[r2SCAN+D4] Ca3SbBrCl2 (space group #123): frequency of the lowest Γ-point optical mode (negative values denote imaginary frequencies) = 42.46 cm⁻¹, mean high-frequency relative permittivity = 4.300, zero-frequency electronic refractive index (directional average) = 2.074
[r2SCAN] Cd5ZnS3Se3 (space group #146) (remark: without LO-TO splitting): maximum zone-center phonon frequency (no LO-TO splitting) = 275 cm⁻¹
[r2SCAN] Ti2Au2C (space group #166): phonon-induced electrical resistivity parallel to the basal plane at room temperature = 61.63 μΩ cm, c-axis electron-phonon resistivity at room temperature = 44.37 μΩ cm, electron-phonon mass enhancement parameter λ = 0.268, conduction-electron mean free path at room temperature = 6.064 nm
[r2SCAN] HfCu4Au (space group #216): V/N = 13.6 Å3/atom
[r2SCAN] SrPbWMoO8 (space group #82), on the lattice of BaSrWMoO8 (remark: without LO-TO splitting): maximum zone-center phonon frequency (no LO-TO splitting) = 916 cm⁻¹
[r2SCAN] ZnPd3Cu4 (space group #229): electronic DOS in a window of about ±0.4 eV centered on the Fermi energy = 0.322 states/eV per atom, highest Γ-point phonon frequency of the simulation cell = 249.6 cm⁻¹
[r2SCAN] Rb2TlInO4 (space group P2/m): static ε_r = 12.0
[HSE12s] Al2PSb (space group #12), on the lattice of Ga2PSb: computed energy band gap = 0.00 eV
[vdW-DF-cx] Pb2GeSn (space group #156): electronic DOS in a window of about ±0.2 eV centered on the Fermi energy = 0.225 states/eV per atom
[MS1] chalcopyrite CuGaSe2 (space group #122): V/N = 22.0 Å3/atom [measured: volume 21.76 Å³/atom (293 K, diffraction)]
[WC] CaSnTe2 (space group #123): computed lowest direct band-gap energy E_dir = 0.294 eV
[PBEsol] AgPtCu (space group #129): electronic DOS in a window of about ±0.2 eV centered on the Fermi energy = 0.378 states/eV per atom, Voigt–Reuss–Hill shear modulus = 54.92 GPa, E_VRH = 149.5 GPa, second-order elastic constant C11 = 258.3 GPa, second-order elastic constant C12 = 117.9 GPa, second-order elastic constant C13 = 167.0 GPa